| Formula | Space group | Case | experimental value | Theory | Remark | Result |
|---|---|---|---|---|---|---|
| (101) ThCr2Si2-type BaRh2As2 surface | - | slab thickness = 3.8 Å | - | DFT-PBEsol | - | density of states within about 0.2 eV of the Fermi level 1.138 states/eV per atom |
| Co4Ni3 | Immm | - | - | PET-OMat-S (machine-learned potential) | - | bulk modulus 183 GPa |
| monoclinic Hg3ZrS2Cl6 | P2_1/c | - | a = 6.622, c = 12.908 Å (diffraction, on the paper's own axes) | DFT-PBEsol | - | lattice constant a 6.739 Å; lattice constant b 7.481 Å; lattice constant c 12.92 Å |
| monoclinic Hf5S6Se4 | C2/m | - | - | r2SCAN+D3(BJ) | - | hole mass (harmonic mean over directions) 0.325 m_e |
| LiCaAs | - | (001)-oriented slab, thickness ~8 Å, Ba replacing the outermost Ca atoms | - | DFT-HSE06 | - | computed band gap 0.78 eV |
| NbSn3S8 | - | neutral vacancy on the Sn sublattice (site 2 of 2) in a sheet, 36-atom supercell, referenced to the pure elements | - | r2SCAN+rVV10 | doubtful: it includes the strain energy of another functional's geometry | formation energy 4.43 eV |
| (0001) trigonal CoNi3Cu2 surface | P-3m1 | slab thickness = 18.2 Å | - | DFT-PBEsol | - | work function 5.33 eV |
| In2GaSbP2 | C2/m | - | - | DFT (LDA) | doubtful: it includes the strain energy of another functional's geometry | energy of mixing from In2GaSb3 and In2GaP3 in the C2/m structure 10.46 meV/atom |
| TaRu5Al4 | P4/mmm | neutral Al-on-Ta antisite, 40-atom cell, from the pure elements | - | DFT-HSE06 | doubtful: it includes the strain energy of another functional's geometry | formation energy -0.01 eV |
| (110) tetragonal Mg5AgSn4 surface | P4/mmm | slab thickness = 9.4 Å | - | DFT-HSE06 | - | work function 3.83 eV |
| TiCo5Al4 | P4/mmm | (101) surface, 8.4 Å film | - | DFT-PBEsol | - | surface energy 2.97 J/m2 |
| In4NP3 | P3m1 | (11-20) surface, 6.0 Å film | - | DFT-HSE06 | - | computed smallest direct gap 1.714 eV |